At the DFT-LDA level, Zr₂S₃Se (P3m1) shows a lowest optical phonon at the zone centre (negative if imaginary) of 32.62 cm⁻¹.

At the PET-MAD-S 1.6 (machine-learned potential) level, silicon(IV) oxide (C2/c) (uniaxial [001] strain of +0.8%) shows a volume of 15 Å³/atom. In experiments on unstrained SiO2 (C2/c), the volume is 17.22 Å³/atom (diffraction).

At the DFT (PBE) level, Hf₄C₃N (R3̄m) (under biaxial strain of +2.4% in the (112̄0) plane) shows a density of states within about 0.2 eV of the Fermi level of 0.152 states/eV per atom.

At the DFT (PBE) level, tungsten monophosphide (P6̄m2) (P = 10 GPa) shows a lattice constant a of 3.193 Å, a lattice constant c of 3.191 Å, a density of 12.66 g/cm³, a mean distance to the nearest neighbour of 2.438 Å and a shortest distance from W to another atom of 2.438 Å. Measurements on WP (MnP-type, Pnma) at ambient pressure find a density of 12.3 g/cm³.

According to DFT (PBEsol), SiGe (P3m1) (remark: without LO-TO splitting) has a top optical phonon of 464 cm-1. Measurements on Si0.5Ge0.5 (diamond-type random alloy, Fd-3m) find a highest zone-centre phonon of 490 cm⁻¹ (film, 300 K, Raman scattering).

According to rev-vdW-DF2, Tl₂SnTe₃ (C2/m) has a volume of 36 Å³/atom.

At the PET-MAD-S 1.6 (machine-learned potential) level, HfNbCN (R3m) (under biaxial strain of +1.5% in the (0001) plane) shows a volume of 12 Å³/atom.

At the DFT (PBE) level, TaW₂Mo₂ (Fmm2) shows a lattice constant a of 3.195 Å, a lattice constant b of 4.541 Å, a lattice constant c of 22.56 Å, a density of 15.03 g/cm³, a mean distance to the nearest neighbour of 2.740 Å and a shortest distance from W to its first shell of neighbours of 2.739 Å.

At the DFT (PBEsol) level, TiSiC₂ (P3m1) (+3% (0001) biaxial strain, out-of-plane dimension fixed) shows a mean distance to the nearest neighbour of 1.966 Å, a shortest distance from C to its first shell of neighbours of 1.913 Å and a longest distance from C to its first shell of neighbours of 2.095 Å.

At the HSEsol level, sodium trifluoromanganate (Pm3̄m) shows a net moment of 0.0 μB/atom.

According to PBEsol+D3, Ga4Se3S (R3m) has an energy of formation of -0.6 eV/atom.

According to PET-MAD-S 1.6 (machine-learned potential), MoWTi₂O₈ (Cm) has a lowest optical phonon at the zone centre (negative if imaginary) of 119.0 cm⁻¹.

According to DFT (PBE), TaWMoSi₆ (Cm) (remark: doubtful: it includes the strain energy of another functional's geometry) has an energy of formation of -0.4 eV/atom.

At the DFT-LDA level, ZnSn₂GeO₄ (Cm) (remark: doubtful: it includes the strain energy of another functional's geometry) shows an energy of formation of -1.4 eV/atom.

At the r2SCAN meta-GGA level, ZrCo₂ (Fd3̄m) (remark: without LO-TO splitting) shows a top optical phonon of 304 cm-1.

At the DFT (PBEsol) level, Pt₂Pd₄GeSi₂ (Amm2) (uniaxial [001] strain of +1.6%) shows a density of states within about 0.2 eV of the Fermi level of 0.208 states/eV per atom.